Calculated properties

Compound & Symmetry & Case & Method & Remark & Result & expt. \\
\hline
YHfNO$_{2}$ & #24 & - & r2SCAN & - & electron band mass 0.57 m₀ & - \\
Ni$_{5}$GaSe$_{2}$ & #139 & biaxially strained by -1% in the (001) plane & rVV10 & - & theoretical band gap E$_{g}$ 0.00 eV & - \\
In$_{4}$Ga$_{3}$P$_{3}$As$_{4}$ & #160 & - & HSE06 & - & E$_{f}$ -0.37 eV/atom & - \\
BaRuSbO6 & P312 & - & PBEsol+SOC & - & highest spin magnetic moment among all atomic sites 1.851 μ_B; largest magnitude of the atomic orbital moment μ$_{L}$ 0.038 μ_B & - \\
Pd$_{12}$NiSn$_{3}$ & #123 & - & MACE-MPA-0 (machine-learned potential) & - & min. optical phonon freq. at Γ (imag. as negative) 50.31 cm⁻¹ & - \\
AlPt & #123 & - & PBEsol & without LO-TO splitting & highest phonon wavenumber at q = 0 (without LO–TO splitting) 229 cm⁻¹ & - \\
MnAg$_{2}$Sn & #225 & - & LDA & - & net spin moment 0.99 μB per atom & - \\
Mg$_{4}$S$_{2}$SeTe & #156 & biaxially strained by +1% in the (0001) plane & MACE-MPA-0 (machine-learned potential) & - & E$_{strained}$ − E$_{unstrained}$ 1.195 meV atom⁻¹; mean biaxial stress (tension positive) 0.706 GPa & - \\
V2Cu & P-3m1 & - & LAK & - & theoretical band gap E$_{g}$ 0.00 eV & - \\
ordered Sb$_{2}$S$_{1.5}$Se$_{1.5}$ & - & freestanding sheet, in-plane ε$_{xx}$ = ε$_{yy}$ = +1% & r2SCAN & doubtful & conduction band minimum below the vacuum level 4.47 eV & - \\
wadsleyite (magnesium orthosilicate) & #74 & - & r2SCAN & - & electron band mass 0.40 m₀ & - \\
Ba$_{2}$UCrO$_{6}$ & #123 & P4/mmm ordering, 67% unlike pairs & PBEsol & - & highest spin magnetic moment among all atomic sites 2.677 μ_B; energy per atom referenced to the Fm-3m atomic arrangement 74.78 meV atom⁻¹ & - \\
ordered TaW$_{0.8}$Mo$_{0.2}$ & #123 & -1.5% [110] uniaxial strain & HSE06 & - & theoretical band gap E$_{g}$ 0.00 eV & - \\
Nb$_{2}$Ge & #139 & - & PET-MAD-S 1.6 (machine-learned potential) & without LO-TO splitting & highest phonon wavenumber at q = 0 (without LO–TO splitting) 217 cm⁻¹ & - \\
wolframite-type MgWO4 & P2/c & +1% biaxial strain in the (001) plane, other dimensions held & LDA & - & electron band mass 2.10 m₀ & - \\
PbMnWO$_{6}$ & #149 & - & PBEsol+DMFT & - & largest persistent d-electron local moment in the paramagnet 2.954 μ_B; largest instantaneous d-shell moment m$_{inst}$ 3.159 μ_B & - \\
LuVAsO & Pmma & - & PBEsol & - & E$_{f}$ -1.60 eV/atom & - \\
AlSiSbN$_{4}$ & #146 & - & r2SCAN & - & electron band mass 0.39 m₀ & - \\
SnSeTe & #11 & - & MS0 & - & N(E) within ~0.2 eV of E$_{F}$ 0.132 states/eV per atom & - \\
C40 tantalum disilicide & #181 & +1% [11-20] uniaxial strain & MACE-MPA-0 (machine-learned potential) & - & mean atomic volume 14.5 Å3/atom & unstrained TaSi2 (P6422): volume 14.47 Å³/atom (diffraction) \\
RePt$_{3}$ & #194 & - & HSE06 & - & min. optical phonon freq. at Γ (imag. as negative) 70.79 cm⁻¹ & - \\
CdSn$_{4}$Se$_{5}$ & #87 & - & PET-OMAD-S (machine-learned potential) & - & Voigt–Reuss–Hill shear modulus 20.50 GPa; Hill-averaged Young's modulus 54.60 GPa; elastic stiffness constant C$_{11}$ 105.8 GPa; elastic stiffness constant C$_{12}$ 40.68 GPa; elastic stiffness constant C$_{13}$ 18.29 GPa; elastic stiffness constant C$_{33}$ 121.5 GPa & - \\
LuCo & #221 & - & PBEsol+SOC & - & highest spin magnetic moment among all atomic sites 0.481 μ_B; largest magnitude of the atomic orbital moment μ$_{L}$ 0.029 μ_B & - \\
HfNF & #166 & - & TASK & - & electron band mass 0.88 m₀ & - \\